Simulation summary

| crystal | space group | case | measured | functional | result |
|---|---|---|---|---|---|
| Sb2Se2Te | R-3m | -1% uniaxial strain along [11-20] | unstrained Sb2Se2Te (R3m): volume = 28.79 Å³/atom (diffraction) | r2SCAN+D3(BJ) | volume 28.7 Å³ per atom |
| BiSn2Zn2AsSb2 | P1, No. 1 | uniaxial strain ∥ [001]: -1.2% | - | SevenNet-l3i5 (machine-learned potential) | energy relative to the unstrained cell 0.488 meV/atom; uniaxial stress, positive in tension -0.406 GPa |